| Formula | Symmetry | System | Functional | Remark | Calculated band gap [eV] | lab value |
|---|---|---|---|---|---|---|
| sellaite (MgF₂) | - | - | GW (G₀W₀@PBE) | - | 11.4 | optical gap 11.8 eV (single crystal, approximate one-photon absorption edge) |
| trigonal ReMo₃S₄Se₄ | P3m1 | - | DFT-LDA | - | 0.0 | - |
| rhombohedral ZnPbS₂ | R3m | - | HSE06@PBE | - | 1.3 | - |
| orthorhombic Zn₂Mg₅O₇ | Immm | - | hybrid DFT (HSE06) | - | 4.4 | - |
| NiAs-type TiAs | - | biaxially strained by +0.8% in the (0001) plane | DFT (r2SCAN) | - | 0.0 | - |
| monoclinic ordered Ge₁.₅Si₁.₅N₄ | Pm | - | HSE06@PBE | - | 4.6 | - |
| rhombohedral ordered Sn₀.₂₅Si₀.₂₅Ge₀.₅ | R3m | (0001) plane strained biaxially by -3%, remaining dimensions unchanged | DFT (PBE) | - | 0.0 | - |
| tetragonal TaCo₂Ti | P4/mmm | - | rSCAN | not the ground state | 0.0 | - |
| orthorhombic Mo₂WNbSe₈ | Pmm2 | biaxially strained by -1.5% in the (010) plane | DFT-LDA | - | 0.0 | - |
| stishovite (SiO₂) | P4₂/mnm | uniaxial [100] strain of +3% | HSE06@PBE | - | 7.4 | unstrained SiO2 (P42/mnm): optical gap 8.75 eV (single crystal, 290 K, optical absorption threshold) |
| cubic OsCa₂H₆ | Fm3̄m | - | DFT (PBEsol) | - | 2.6 | - |
| Ta2Nb4AsP5 | Imm2 | +1.5% biaxial strain in the (001) plane, other dimensions held | DFT (PBEsol) | - | 0.0 | - |
| rhombohedral TiCd₂GeO₆ | R3 | - | DFT (PBE) | - | 2.2 | - |
| YNi5 | P6/mmm | - | RPBE | - | 0.0 | band gap 0 eV (Haucke compound, a metal, no gap) |
| monoclinic GeSi₂N₄ | Pm | - | HSE06+D3(BJ) | - | 5.4 | - |
| In3Ga3AlP7 | R3m | - | PBE+D3(BJ) | - | 0.7 | - |
| Ga3AlN2P2 | Cm | - | PBEsol+D3 | - | 0.0 | - |
| tetragonal NbGaPb₂O₆ | P4/mmm | biaxially strained by +0.5% in the (100) plane | SCAN | - | 1.6 | - |
| monoclinic MgH₄O₂Cl₂ | C2/m | [001], [010] shear strain component = +1.12% | DFT (PBE) | - | 5.3 | - |
| gamma-TeO₂ | - | biaxially strained by +1% in the (100) plane | PBE0@PBE | - | 4.7 | unstrained TeO2 (amorphous): optical gap 3.79 eV (bulk glass) |
| trigonal ordered Ge₀.₂₅Si₀.₇₅ | P3m1 | biaxially strained by -1.2% in the (0001) plane | RPBE | - | 0.2 | - |
| rock-salt GaN | Fm-3m | - | hybrid DFT (HSE06) | - | 1.6 | GaN (P63mc): band gap 3.39 eV (300 K) |
| wurtzite ZnS | P63mc | - | DFT (PBEsol) | - | 1.9 | band gap 3.87 eV |
| trigonal MoTaS₂Te₂ | P3m1 | - | rev-vdW-DF2 | - | 0.0 | - |